Computed values

Compound, Space group, System, measured, Method, Remark, Result
Hg1 Mg2 Se6 Zn3, P3m1, lattice parameters set to Mg2HgZn3S6 values, -, N12-SX, -, calculated Eg^dir 1.858 eV
SrCa2Tl2As4, C2/m, -, -, HISS, -, calculated Eg^dir 0.899 eV
Cd1 Mg1 Sr10, I4/mmm, -, -, MACE-MPA-0 (machine-learned potential), -, average volume per atom 48.3 Å3/atom
CdHe2TiF6, Fm-3m, -, -, DSH, -, calculated Eg^dir 10.94 eV
Rh1 Sc3 Zn2, P4/mmm, -, -, hybrid DFT (HSE06), -, calculated energy band gap 0.00 eV
Ag1 In1 Zr6, Pm-3, -, -, SCAN+rVV10, -, DOS within ~0.2 eV of EF 0.869 states/eV per atom
Be1 Cd1 Se2, Cm, biaxially strained by -1.5% in the (010) plane, -, mBEEF, -, average volume per atom 22.0 Å3/atom
N3 Nb5 V1, Cm, -, -, DFT (PBEsol), -, DOS within ~0.2 eV of EF 0.442 states/eV per atom; shear modulus (VRH average) 135.9 GPa; polycrystalline Young's modulus (Hill) 350.1 GPa; Poisson's ratio (Voigt–Reuss–Hill average) 0.288; longitudinal sound velocity vl (polycrystalline) 7.512 km s⁻¹; polycrystalline shear wave velocity 4.100 km s⁻¹
Re1 Ta5, P4/mmm, -, -, DFT (r2SCAN), -, minimum optical phonon frequency ω_min at the Γ point (imaginary modes negative) 77.78 cm-1
LiLuC2O6, R-3, +0.8% uniaxial strain along [0001], -, DFT (r2SCAN), without LO-TO splitting, top zone-centre optical mode 1447 cm-1
Pd1 Zn3, P6_3/mmc, -, -, OFR2, -, average volume per atom 13.7 Å3/atom
In4NPAs2, R3m, -, -, SevenNet-0 (machine-learned potential), without LO-TO splitting, top zone-centre optical mode 459 cm-1
Al1 In1 N4 Sc2, R-3m, biaxially strained by -0.75% in the (0001) plane, -, PET-OMAD-S (machine-learned potential), -, E_strain 1.765 meV atom⁻¹; ⟨σ∥⟩ (tension positive) -3.570 GPa
Al1 In1 Sc4, P-6m2, strained +3% in shear between [0001] and [1-100], -, hybrid DFT (HSE06), without LO-TO splitting, top zone-centre optical mode 282 cm-1
Au1 Bi1 Cs1 Rb1, Ama2, -, -, hybrid DFT (HSE06), -, Debye temperature ΘD from the average sound velocity 84.02 K
Sc2Si3Ge, R-3m, -, -, DFT-LDA, -, average volume per atom 15.8 Å3/atom
Al1 As3 B1 Ga1 In1 Sb1, Pm, -, -, DFT (PBEsol), -, E_f -0.05 eV atom⁻¹
Mg2YPd2, I4/mmm, -, -, DFT (r2SCAN), without LO-TO splitting, top zone-centre optical mode 341 cm-1
Ga4 In1 P3 Sb2, R3m, -, -, r2SCAN50, -, average volume per atom 24.0 Å3/atom
YPtAg, Cmcm, -, -, optB88-vdW, -, DOS within ~0.2 eV of EF 0.422 states/eV per atom
Ge2 Ru1, C2/m, -0.5% uniaxial deformation along [100], -, DFT (PBEsol), -, average volume per atom 15.3 Å3/atom
CsO, Cmce, -, CsO (Immm): volume = 26.11 Å³/atom (diffraction), GAM, -, average volume per atom 28.2 Å3/atom
titanium dioxide-II, Pbcn, -, TiO2 (phase not stated): thermal conductivity = 0.09 W/(cm K) (273 K), DFT (r2SCAN), -, minimum optical phonon frequency ω_min at the Γ point (imaginary modes negative) 147.6 cm-1; directionally averaged lattice thermal conductivity κL at 300 K 7.765 W/(m·K); average lattice thermal conductivity of the isotopically pure crystal at 300 K 7.794 W/(m·K)
Ag1 F1 Pb1 Te1, P4/nmm, -, -, SevenNet-l3i5 (machine-learned potential), without LO-TO splitting, top zone-centre optical mode 195 cm-1
Pb4 Si1 Sn5, R3m, -, -, HISS, -, average volume per atom 35.1 Å3/atom
Cu2 Ga1 La1 Ti1, I-4m2, -, -, optB86b-vdW, -, average volume per atom 18.4 Å3/atom
As4 Ca1 Cd5, P-3m1, -, -, DFT (PBEsol), -, elastic tensor component C33 88.62 GPa; elastic tensor component C44 6.02 GPa; Poisson's ratio (Voigt–Reuss–Hill average) 0.423; longitudinal sound velocity vl (polycrystalline) 3.298 km s⁻¹; polycrystalline shear wave velocity 1.207 km s⁻¹; Debye temperature ΘD from the average sound velocity 143.5 K
potassium tellurite (K2TeO3), Cc, -, -, MACE-MPA-0 (machine-learned potential), -, minimum optical phonon frequency ω_min at the Γ point (imaginary modes negative) 45.10 cm-1
Pd3PtTe4, C2/m, -, -, DFT (PBEsol), -, longitudinal sound velocity vl (polycrystalline) 3.872 km s⁻¹; polycrystalline shear wave velocity 1.500 km s⁻¹; Debye temperature ΘD from the average sound velocity 183.2 K
Ba2 Rh2 Zn1, R-3m, -, -, DFT (r2SCAN), -, ρ_calc 5.470 g/cc; mean nearest-neighbor separation 2.663 Å; lattice constant a 4.508 Å; cell length c 28.24 Å; mean distance d_avg of the 6 nearest atoms from the Zn site 2.610 Å
Pd2 Ta5, I4/mmm, biaxially strained by +0.8% in the (001) plane, -, DFT (r2SCAN), without LO-TO splitting, top zone-centre optical mode 186 cm-1
hexagonal Mn3Ge, -, biaxially strained by -2.4% in the (11-20) plane, -, DFT (r2SCAN), -, average volume per atom 13.6 Å3/atom